[LDA] LaFeO₃ (Pm3̄m, #221), on the lattice of LaAlO3: density of states within about 0.2 eV of the Fermi level = 0.434 states/eV per atom, spin polarisation near the Fermi level = -62.65 %, largest spin moment on one atom = 2.464 μB; vs lab value: unstrained LaFeO3 (orthorhombic perovskite, Pnma): ordered moment 4.6 μB (for Fe)